| crystal | symmetry | case | functional | remark | result | experimental value |
|---|---|---|---|---|---|---|
| CoFe | P-3m1 | - | PBEsol | not the ground state | total magnetic moment per atom 0.50 μB per atom | CoFe (Pm-3m): saturation moment per atom 2.42 μB (ordered alloy) |
| CuAlSSe | I2₁2₁2₁ | +3% biaxial strain in the (010) plane, other dimensions held | r2SCAN | doubtful: two programs disagree under PBEsol | strain energy 17.78 meV atom⁻¹ | - |
| MoPt2-type VPt₂ | - | - | PBEsol | - | bulk modulus B 279 GPa | - |
| Zn₃InAlTe₆ | R3 | - | LDA | - | electron effective mass m* 0.14 m_0 | - |
| Rb₂CoF₆ | Fm3̄m | -1.2% uniaxial strain along [001] | PBEsol | - | N(E) within ~0.2 eV of EF 0.897 states/eV per atom; spin polarization near the Fermi level -100 %; maximum local spin moment 0.777 μ_B | - |
| MnCo₇ | Fm3̄m | +0.5% biaxial strain in the (110) plane | PBEsol | - | theoretical density 9.165 g/cc; mean nearest-neighbor separation 2.453 Å; minimum first-shell distance around Mn 2.453 Å; largest Mn–ligand distance in the first coordination shell 2.471 Å; (110) out-of-plane strain -0.245 % | - |
| Mn₃Co₄Pt | P4̄m2 | - | SevenNet-0 (machine-learned potential) | - | minimum optical phonon frequency ω_min at the Γ point (imaginary modes negative) 68.40 1/cm | - |
| CaMgZnSi2 | I-4m2 | on the lattice of CaAgZnSi2 | r2SCAN | - | c33 166.4 GPa; c44 50.10 GPa; isotropic Poisson ratio (VRH) 0.265; vL (polycrystal) 6.549 km s⁻¹; polycrystalline transverse sound velocity 3.705 km s⁻¹; ΘD (elastic) 464.7 K | - |
| fcc Ag | - | +0.75% biaxial strain in the (110) plane | HSE06 | - | mean atomic volume 17.8 Å³/atom | unstrained Ag (Fm-3m): volume 16.87 Å³/atom (diffraction) |
| NbMo₂O₈ | C2/m | - | r2SCAN | doubtful: it includes the strain energy of another functional's geometry | formation energy -2.35 eV per atom | - |
| ordered ScNbFeSi₀.₅Ge₁.₅ | Cm | +1.5% biaxial strain in the (100) plane, other dimensions held | PBEsol | - | N(E) within ~0.2 eV of EF 0.719 states/eV per atom; strain energy 7.374 meV atom⁻¹; mean in-plane normal stress in the tension-positive convention 4.857 GPa | - |
| RbInAsH | P6₃mc | - | r2SCAN | - | hole eff. mass (directional harmonic avg.) 0.186 m_0; G_VRH 19.41 GPa; E_VRH 47.91 GPa; c11 67.02 GPa; c12 25.82 GPa | - |